Computed values

DFT (PBEsol) predicts that NbTaO5 (I4mm, tetragonal) has a calculated band gap of 1.26 eV.
optB88-vdW gives a sheet of Ge2PBr (+2% biaxial strain in its plane) a calculated band gap of 1.08 eV.
PBE+D3(BJ) gives Zr2Se3S (Cm) a ΔEf of -1.42 eV atom⁻¹.
DFT-LDA gives ordered CuAl0.5Ga0.5O2 (P-3m1, trigonal) a me* of 0.55 mₑ.
PBEsol+D3(BJ) predicts that cristobalite-type GeO2 (P41212, tetragonal) has a cell volume per atom of 13.9 Å3/atom. As measured, GeO2 (P42/mnm) has a volume of 9.23 Å³/atom (diffraction).
MACE-MPA-0 (machine-learned potential) gives Na5AuSb2 (R-3m) a G_VRH of 7.86 GPa, a polycrystalline Young's modulus (Hill) of 21.23 GPa, a C11 of 40.91 GPa, a C12 of 20.34 GPa, a C13 of 9.14 GPa and a C33 of 52.74 GPa.
PBE+D3(BJ) gives In2Se (I4/mmm, tetragonal) a cell volume per atom of 31.6 Å3/atom.
DFT-LDA gives MnFe2 (P-3m1) (-1.5% biaxial strain in the (0001) plane) a lattice parameter a of 2.365 Å, a c lattice constant of 5.923 Å, a density of 9.646 g/cc, a mean nearest-neighbour distance of 2.365 Å, a shortest Mn–neighbor distance in the first coordination shell of 2.365 Å and a longest Mn bond length in the first coordination shell of 2.399 Å.
AM05 predicts that ordered RbIn0.5Ga0.5Se2 (I-42m, tetragonal) has a cell volume per atom of 30.1 Å3/atom.
HSE06@PBE gives FeOCl-type ZrNCl a calculated smallest direct gap of 3.140 eV. In the lab, ZrNCl (R-3m) shows a smallest direct gap of 3.4 eV (at an unstated temperature, by optical absorption).
DFT-LDA predicts that H4MgZnO4 (C2/m) has a calculated band gap of 2.87 eV.
DFT (PBE) predicts that SnZnTl2S4 (C2/m, monoclinic) has a density of 6.181 g/cc, a mean nearest-neighbour distance of 2.688 Å, a lattice parameter a of 15.84 Å, a b of 3.783 Å, a c lattice constant of 6.515 Å and a cell angle beta (conventional cell) of 97.00 degrees.
DFT (PBEsol) predicts that ordered Mg0.5Cd0.5CuO2 (Pm, monoclinic) (Pm-type order, 46% pairs of dissimilar atoms) has a cell volume per atom of 12.3 Å3/atom.
DFT (PBEsol) predicts that MgNa2Se2 (Ibam, orthorhombic) has a cell volume per atom of 25.1 Å3/atom.
r2SCAN meta-GGA gives AlGa2As3 (Imm2, orthorhombic) (biaxial ε∥ = +0.75%, (001) plane) a lattice parameter a of 4.044 Å, a b of 12.12 Å, a c lattice constant of 5.628 Å, a density of 4.709 g/cc, a mean nearest-neighbour distance of 2.460 Å and a shortest Al–neighbor distance in the first coordination shell of 2.459 Å.
DFT-LDA predicts that β-Sb2Te3 (C2/m, monoclinic) has a cell volume per atom of 31.1 Å3/atom. As measured, Sb2Te3 (R-3m) has a volume of 31.24 Å³/atom (diffraction).